Computed values

BaSb2P [#12] by r2SCAN+rVV10 => B 36.5 GPa
AgPb2Br5 [C2/c] by r2SCAN+rVV10 => B 34.6 GPa
Ga2HfF6 [#164] by r2SCAN+rVV10 => B 17.5 GPa
Mg2TaNb2O8 [#2] by DFT-r2SCAN => B 173 GPa
CuInSiTe4 [#82] by r2SCAN+rVV10 => B 34.3 GPa
HfZrAu4 [#123] by DFT-r2SCAN => B 161 GPa
SrGe3S4 [#6] by DFT-r2SCAN => B 39.1 GPa
NH4Y(SO4)2·H2O [#14] by DFT-r2SCAN => B 39.3 GPa
monoclinic Na3ScF6 by DFT-r2SCAN => B 48.3 GPa; vs measured: bulk modulus = 46 GPa (single crystal, high-pressure single-crystal X-ray diffraction)
Bi2O2(C4O4) [#12] by r2SCAN+rVV10 => B 36.8 GPa
ZrTiO4 [P21/c] by DFT-r2SCAN => B 213 GPa; vs measured: ZrTiO4 (columbite-type (alpha-PbO2), disordered cations, Pbcn): bulk modulus = 144 GPa (ceramic, 300 K, high-pressure x-ray diffraction)
CdSnSbP [#24] by r2SCAN+rVV10 => B 53.3 GPa
BaV2TeO8 [#14] by DFT-r2SCAN => B 38.1 GPa
Er6CoTe2 [#38] by r2SCAN+rVV10 => B 63.0 GPa
β-tungsten oxide (W10O29) by r2SCAN+U => B 168 GPa
Ba7Sn3O2 [#65] by DFT-r2SCAN => B 34.4 GPa
Pb3ZrF10 [#63] by DFT-r2SCAN => B 78.2 GPa
Rb2Sb2Se3S [P1] by r2SCAN+rVV10 => B 13.2 GPa
SrTi2O5 [Cmcm] by DFT-r2SCAN => B 127 GPa
Sc4ZrAg3 [P4/mmm] by DFT-r2SCAN => B 77.3 GPa
K4Al3Si3O12 [#218] by DFT-r2SCAN => B 55.4 GPa
Al3TiN4 [#221] by DFT-r2SCAN => B 272 GPa
CsYCdBr6 [#149] by r2SCAN+rVV10 => B 11.9 GPa
Sc4RuIr [#123] by DFT-r2SCAN => B 77.0 GPa
Ca2GaGeP [#11] by r2SCAN+rVV10 => B 41.1 GPa
YZrZn2 [P4/mmm] by DFT-r2SCAN => B 81.7 GPa
In2Te2S [#109] by r2SCAN+rVV10 => B 16.5 GPa
NaYO2 [#15] by DFT-r2SCAN => B 95.4 GPa
ScVO4 [#13] by DFT-r2SCAN => B 144 GPa; vs measured: ScVO4 (zircon, I41/amd): bulk modulus = 178 GPa (300 K, high-pressure powder XRD)
Ba2TiSnO6 [#225] by DFT-r2SCAN => B 169 GPa
Ca3MoN4 [#31] by DFT-r2SCAN => B 81.8 GPa
BaTa2O3(AsO4)2 [#166] by DFT-r2SCAN => B 76.3 GPa